Formula; Space group; Case; lab value; Functional; Result
Mg6SbAs3; #8; -; -; PET-OMAD-S (machine-learned potential); "shear modulus (VRH average) 18.47 GPa; Young's modulus (Voigt–Reuss–Hill average) 49.27 GPa; maximum zone-centre phonon frequency ω_max of the modelled cell 328.6 cm⁻¹; energy of mixing ΔE_mix (reference states: Mg3Sb2 and Mg3As2, both in space group P-3m1) 13.95 meV/atom; isotropic Poisson ratio (VRH) 0.334; polycrystalline longitudinal sound velocity 4.480 km s⁻¹"
SrAlSiH; #156; -; -; GGA-PBEsol; "shear modulus (VRH average) 43.50 GPa; Young's modulus (Voigt–Reuss–Hill average) 103.2 GPa; elastic stiffness c11 152.2 GPa; elastic stiffness c12 42.24 GPa; elastic stiffness c13 25.00 GPa; elastic stiffness c33 59.96 GPa"
brucite MgH2O2; #164; +1% isotropic strain within the (0001) plane; "unstrained MgH2O2 (P-3m1): shear modulus 35.8 GPa (Brillouin elastic constants); unstrained MgH2O2 (brucite (CdI2-type, trigonal), P-3m1): C12 44.4 GPa (single crystal, 300 K, Brillouin spectroscopy); unstrained MgH2O2 (brucite, trigonal, P-3m1): C11 156.7 GPa (single crystal, 300 K, Brillouin scattering), C13 12 GPa (single crystal, 300 K, Brillouin scattering)"; PBE+D3(BJ); "shear modulus (VRH average) 42.37 GPa; Young's modulus (Voigt–Reuss–Hill average) 100.7 GPa; elastic stiffness c11 156.9 GPa; elastic stiffness c12 40.83 GPa; elastic stiffness c13 13.09 GPa"
Sn2GeSi; #115; -; -; GGA-PBEsol; "shear modulus (VRH average) 33.11 GPa; Young's modulus (Voigt–Reuss–Hill average) 82.97 GPa; elastic stiffness c11 104.0 GPa; elastic stiffness c12 24.63 GPa; elastic stiffness c13 39.78 GPa; elastic stiffness c33 87.46 GPa"
In3P2As; #119; -; -; PET-OMat-S (machine-learned potential); "shear modulus (VRH average) 29.07 GPa; Young's modulus (Voigt–Reuss–Hill average) 73.94 GPa; elastic stiffness c11 99.35 GPa; elastic stiffness c12 21.60 GPa; elastic stiffness c13 41.22 GPa; elastic stiffness c33 78.94 GPa"
TiMoC; #160; -; -; SevenNet-l3i5 (machine-learned potential); "shear modulus (VRH average) 61.74 GPa; Young's modulus (Voigt–Reuss–Hill average) 167.1 GPa; elastic stiffness c11 287.2 GPa; elastic stiffness c12 133.6 GPa; elastic stiffness c13 149.7 GPa; elastic stiffness c33 266.9 GPa"
Cd3HgSe4; #215; -; -; LDA; "shear modulus (VRH average) 15.64 GPa; Young's modulus (Voigt–Reuss–Hill average) 43.04 GPa; maximum zone-centre phonon frequency ω_max of the modelled cell 192.3 cm⁻¹; energy of mixing ΔE_mix (reference states: HgSe and CdSe, both in space group F-43m) 3.535 meV/atom; isotropic Poisson ratio (VRH) 0.376; polycrystalline longitudinal sound velocity 3.499 km s⁻¹"
B2 MgAg; #221; P = 10 GPa; "MgAg (B2, Pm-3m) at ambient pressure: C12 56 GPa (single crystal, 298 K); MgAg (beta', Pm-3m) at ambient pressure: C44 51.7 GPa (single crystal, 77 K); MgAg (Pm-3m) at ambient pressure: C11 83.8 GPa (single crystal, 300 K, ultrasonic pulse-echo)"; PET-OMAD-S (machine-learned potential); "shear modulus (VRH average) 41.03 GPa; Young's modulus (Voigt–Reuss–Hill average) 110.0 GPa; elastic stiffness c11 135.4 GPa; elastic stiffness c12 104.1 GPa; elastic stiffness c44 76.41 GPa; isotropic Poisson ratio (VRH) 0.340"